Simulation summary

GaAlAs₂ (space group P3m1), +1% biaxial strain in the (0001) plane; SCAN; theoretical Eg^dir: 0.948 eV
S (space group C222₁), -1.5% biaxial strain in the (001) plane; DD-RSH-CAM; theoretical Eg^dir: 3.455 eV
MgLa₂SnO₆ (space group R-3), +2.4% uniaxial strain along [0001], other dimensions held; HISS; theoretical Eg^dir: 7.295 eV; energy relative to the unstrained structure: 5.850 meV per atom; uniaxial tensile stress (negative in compression): 5.949 GPa
HgZnSe₂ (space group Cm), at 2 GPa; HSE06; theoretical Eg^dir: 1.009 eV
Na2AlGaS4 (space group I-42m), on the lattice of Na2AlGaSe4; HSE06; theoretical Eg^dir: 3.498 eV
LuTlSSe (space group P-6m2); HSE06; theoretical Eg^dir: 2.983 eV
tetragonal PbTiO₃ (space group P4mm); GW (G0W0@HSE06); theoretical Eg^dir: 4.218 eV
Al₂BiSbO₈ (space group Cmmm); r²SCAN (remark: doubtful: two programs disagree under PBEsol); theoretical Eg^dir: 1.017 eV
MgSbO₂F (space group P2₁/m); DD-r2SCANH+SOC; theoretical Eg^dir: 5.877 eV
CaMg₂NSb (space group P4/mmm); AM05 (remark: doubtful: the gap is so narrow that the bands may be crossed or inverted); theoretical Eg^dir: 0.086 eV
Y₅InN₆ (space group P2/m); PBEsol; theoretical Eg^dir: 0.561 eV
InAl₄AsSb₄ (space group R3m); HSE06; theoretical Eg^dir: 0.548 eV
KCu2SbSe4 (space group I-42m); HISS (remark: doubtful: it relaxed to a cell whose proportions differ from the given one's by over 8%); theoretical Eg^dir: 2.167 eV
In₂LuAlS₆ (space group R3); HSE06; theoretical Eg^dir: 2.562 eV
beta-Bi₂Ti₄O₁₁, +1% uniaxial strain along [010]; HSE06; theoretical Eg^dir: 3.997 eV; energy relative to the unstrained structure: 0.946 meV per atom; uniaxial tensile stress (negative in compression): 2.491 GPa
AgHg₂BS₄ (space group I-4); TASK; theoretical Eg^dir: 1.042 eV
Ba₂CuO₂F (space group R-3m); HSE06; theoretical Eg^dir: 3.922 eV
B3N2As (space group I-4m2), -3.6% uniaxial strain along [001], other dimensions held; HSE06; theoretical Eg^dir: 1.996 eV
InAlN₂ (space group R-3m); DSH; theoretical Eg^dir: 3.614 eV [observed: Al0.5In0.5N (alloy, wurtzite, P63mc): optical gap 2.56 eV (film, sputtered on sapphire, degenerate n-type 10^20-10^21 cm-3, Burstein-Moss shifted)]
beta-Be₃N₂; PBEsol; theoretical Eg^dir: 4.631 eV [observed: Be3N2 (Ia-3): band gap 3.8 eV (film, ellipsometry)]
Sb₂Se₂Te (space group R3m); rMGGAC; theoretical Eg^dir: 0.694 eV
AlGa2P2Sb (space group Cm); HSE06; theoretical Eg^dir: 1.503 eV
KNaSe6At2 (space group R3); RS-DDH; theoretical Eg^dir: 2.080 eV
InGaAl3As5 (space group Imm2); r2SCAN+rVV10; theoretical Eg^dir: 1.495 eV
RbSnH (space group P2₁/m), on the lattice of KSnH; r²SCAN; theoretical Eg^dir: 0.870 eV
Ge₂S₃ (space group R-3), +1% uniaxial strain along [0001]; GAM; theoretical Eg^dir: 0.684 eV
PSeBr (space group R3m); LDA; theoretical Eg^dir: 0.939 eV
LiInS₂ (space group Pmn2₁); HSE06; theoretical Eg^dir: 2.260 eV [observed: LiInS2 (orthorhombic, Pna21): band gap 3.57 eV]
Mg₂STe (space group I-42d), at 3 GPa; GW (G0W0@PBEsol); theoretical Eg^dir: 3.952 eV
MgInAlTe₄ (space group I-4), +2% uniaxial strain along [100], other dimensions held; PBE0-1/3; theoretical Eg^dir: 3.476 eV
Ba2InAlO5 (space group Imma); HSE06; theoretical Eg^dir: 3.264 eV
ScZn3InO6 (space group R3m), at 2 GPa; HSE12s+SOC; theoretical Eg^dir: 3.488 eV